## monoclinic Ta<sub>3</sub>Mo<sub>3</sub>C<sub>4</sub>N<sub>2</sub> (space group #3)
GGA-PBEsol results
electronic density of states near the Fermi level (within about 0.4 eV): 0.341 states/eV per atom
isotropic shear modulus μ (Hill approximation): 228.0 GPa
Hill Young's modulus E<sub>H</sub>: 563.1 GPa
highest phonon frequency at q = 0 for the cell used in the calculation: 693.0 1/cm
ΔH<sub>mix</sub> relative to TaMoN<sub>2</sub> (Pmm2) and TaMoC<sub>2</sub> (Pmm2): -110.0 meV atom⁻¹
VRH Poisson's ratio: 0.235

## Ca2Cu3NiAs4 (space group P-4m2), Au substituting for Cu (4-fold site), 1 in 12
r²SCAN results
a-axis length: 4.197 Å
c-axis length: 9.935 Å
⟨d<sub>NN</sub>⟩ (dopant site, 4-fold coordination): 2.575 Å
relative change in volume per atom: 1.256 %

## tetragonal intermetallic IrZn<sub>8</sub> (space group #139), (100) surface, 16.3 Å slab
HSE results
E<sub>vac</sub> − E<sub>F</sub>: 3.93 eV

## hexagonal Ti<sub>4</sub>CrAlN<sub>2</sub> (titanium chromium aluminum nitride) (space group #187), (11-20) surface, 5.9 Å slab
DFT-LDA results
remark: doubtful: it includes the strain energy of another functional's geometry
surface formation energy: 2.53 J m-2

## triclinic ScGaNb<sub>2</sub>O<sub>8</sub> (scandium gallium niobium oxide) (space group #2)
MACE-MPA-0 (machine-learned potential) results
formation energy: -2.80 eV per atom

## tetragonal ThP<sub>2</sub>S<sub>6</sub> (space group #84), (101) surface, 11.3 Å slab
r2SCAN+SOC results
surface formation energy: 0.31 J m-2

## orthorhombic Mo<sub>4</sub>AlGeC<sub>2</sub> (space group #38)
SOGGA11 results
computed E<sub>g</sub>: 0.00 eV

## Ca2Pb2Te3S (space group I4/mmm)
MS0 results
formation energy: -1.11 eV per atom

## orthorhombic TaVO<sub>5</sub> (tantalum vanadium oxide) (space group #62)
r²SCAN results
a-axis length: 11.91 Å
cell length b: 5.559 Å
c-axis length: 6.985 Å
experiment: a = 11.86, b = 5.516, c = 6.928 Å (diffraction, on the paper's own axes)

## Nb4ZnSi (space group P4/mcc)
GGA-PBEsol results
electronic density of states near the Fermi level (within about 0.4 eV): 0.712 states/eV per atom

## monoclinic intermetallic Pt<sub>5</sub>Ag<sub>6</sub> (space group #8), V<sub>Ag</sub>[0] (site 1 of 6), silver-rich, 33 atoms/cell
PET-OMat-S (machine-learned potential) results
formation energy E<sub>f</sub>: 0.82 eV

## intermetallic HfZr<sub>2</sub>Ag, (110)-oriented slab, ~9 Å thick, outermost Zr replaced by Sc
HISS results
E<sub>vac</sub> − E<sub>F</sub>: 3.21 eV

## tetragonal intermetallic CoNi<sub>4</sub> (space group #87), (001) surface, 3.5 Å slab
DFT-LDA results
electronic density of states near the Fermi level (within about 0.2 eV): 1.693 states/eV per atom
spin polarization near E<sub>F</sub>: -72.49 %
largest atomic spin magnetic moment: 1.826 μ_B

## tetragonal NpOI (space group #129)
rVV10 results
net magnetization: 1.33 μB/atom

## Ba3Zn3Ga (space group P-1), K substituting for Ba (7-fold site), 1 in 12
r²SCAN results
electronic density of states near the Fermi level (within about 0.4 eV): 0.751 states/eV per atom

## rhombohedral TaVCrC<sub>2</sub> (tantalum vanadium chromium carbide) (space group #160)
GGA-PBEsol results
electronic density of states near the Fermi level (within about 0.2 eV): 0.699 states/eV per atom
isotropic shear modulus μ (Hill approximation): 135.1 GPa
Hill Young's modulus E<sub>H</sub>: 348.2 GPa
second-order elastic constant C<sub>11</sub>: 481.1 GPa
second-order elastic constant C<sub>12</sub>: 134.9 GPa
second-order elastic constant C<sub>13</sub>: 198.1 GPa

## tetragonal CaLaAg<sub>4</sub>Si<sub>4</sub> (calcium lanthanum silver silicide) (space group #123), Ge<sub>Si</sub> (site 1 of 2), 1/16 substitution
SCAN+rVV10 results
electronic density of states near the Fermi level (within about 0.4 eV): 0.264 states/eV per atom

## SrMgIrGe2 (space group I-4m2), neutral Ir vacancy, 25-atom cell, from the pure elements
r2SCAN+SOC results
remark: doubtful: it includes the strain energy of another functional's geometry
formation energy E<sub>f</sub>: 0.93 eV

## trigonal intermetallic Cu<sub>3</sub>Ru<sub>3</sub>Nb<sub>2</sub> (space group #164)
OFR2 results
remark: doubtful: it includes the strain energy of another functional's geometry
formation energy: -0.10 eV per atom

## Ba2HgAsP (space group Cmc21)
r²SCAN results
cell volume per atom: 31.8 Å³/atom

## hexagonal intermetallic SrGa<sub>5</sub> (space group #191), (11-20) surface, 11.4 Å slab
PET-OMAD-S (machine-learned potential) results
surface formation energy: 0.66 J m-2

## orthorhombic Y<sub>2</sub>PdGe (yttrium palladium germanide) (space group #38), (010) surface, 11.6 Å slab
GGA-PBEsol results
electronic density of states near the Fermi level (within about 0.2 eV): 0.786 states/eV per atom

## trigonal SrCaCu<sub>2</sub>P<sub>2</sub> (strontium calcium copper phosphide) (space group #164), (11-20) surface, 8.0 Å slab
r²SCAN results
ionization potential (IP): 3.45 eV

## orthorhombic Al<sub>7</sub>P<sub>6</sub>As (space group #44), V<sub>P</sub>[0] (site 1 of 3), 28-atom simulation cell
GGA-PBEsol results
mean outward displacement of first-shell atoms from the defect site: -0.246 Å
maximum change in position of a host atom: 0.519 Å